Calculated properties

Q: What does DFT-PBEsol give for In substituting for Sb in Gd4Sb3 (I-43d) (1 in 12)?
A: The a is 9.187 Å, the mean dopant-site bond length (CN = 8) is 3.189 Å and the change in average atomic volume is 0.206 %.

Task: estimate the DFT (r2SCAN) result for ζ-Cu$_{10}$Sn$_{3}$ (P6$_{3}$/m).
Answer: a 7.273 Å and c 7.865 Å
Measurements on it find a = 7.313, c = 7.87 Å (diffraction).

Q: What does DFT (r2SCAN) give for a substitutional tungsten impurity at the aluminum site in purple plague (AuAl$_{2}$) (1/16 substitution)?
A: The a is 6.017 Å, the mean dopant-site bond length (CN = 4) is 2.603 Å and the change in average atomic volume is 0.281 %.

Q: What does DFT-PBEsol give for Sb substituting for Ge (site 4 of 7) in SnGe7SeTe7 (P1) (1 in 14)?
A: The a is 4.166 Å, the b is 7.327 Å, the c is 14.65 Å, the mean dopant-site bond length (CN = 6) is 3.069 Å and the change in average atomic volume is 0.422 %.

Q: What does DFT (r2SCAN) give for NiAs-type IrSn?
A: The a is 3.988 Å, the c is 5.636 Å, the mass per unit volume is 13.30 g/cm3, the average nearest-neighbor distance ⟨d$_{NN}$⟩ is 2.700 Å and the minimum distance between any two atoms is 2.700 Å.
As measured, it has a = 3.99 Å (NiAs type).

Task: estimate the DFT (r2SCAN) result for Hf$_{2}$ZrCrN$_{4}$ (Pmmm).
Answer: a 3.157 Å, b 4.506 Å, c 6.298 Å, mass per unit volume 10.31 g/cm3, average nearest-neighbor distance ⟨d$_{NN}$⟩ 2.201 Å and average distance between Hf and its 6 nearest neighbours 2.238 Å

Q: What does DFT (r2SCAN) give for LaPt$_{4}$Ni (P$\bar{3}$1m)?
A: The a is 5.390 Å and the c is 8.455 Å.

Task: estimate the DFT (r2SCAN) result for La$_{3}$Sb$_{2}$S (P$\bar{3}$m1).
Answer: a 4.490 Å and c 10.93 Å

Task: estimate the hybrid DFT (HSE06) result for Rb$_{2}$Cd$_{2}$OSe$_{2}$ (P$\bar{1}$).
Answer: a 13.30 Å, b 4.309 Å, c 7.936 Å, mass per unit volume 4.870 g/cm3, average nearest-neighbor distance ⟨d$_{NN}$⟩ 2.533 Å and average distance between Rb and its 2 nearest neighbours 2.992 Å

Task: estimate the DFT (r2SCAN) result for a substitutional lithium impurity at the silver site in Ti$_{3}$Ag (P4/nmm) (1/8 substitution).
Answer: a 2.889 Å, c 16.47 Å, mean dopant-site bond length (CN = 12) 2.917 Å and change in average atomic volume -0.267 %

Q: What does DFT (r2SCAN) give for a substitutional antimony impurity at the phosphorus site (6-fold site) in SrHfP$_{2}$ (R3m) (1/14 substitution)?
A: The a is 3.909 Å, the c is 21.35 Å, the mean dopant-site bond length (CN = 6) is 2.986 Å and the change in average atomic volume is 2.317 %.

Task: estimate the DFT-PBEsol result for Hf4AuC2S (P-6m2).
Answer: a 3.297 Å and c 12.96 Å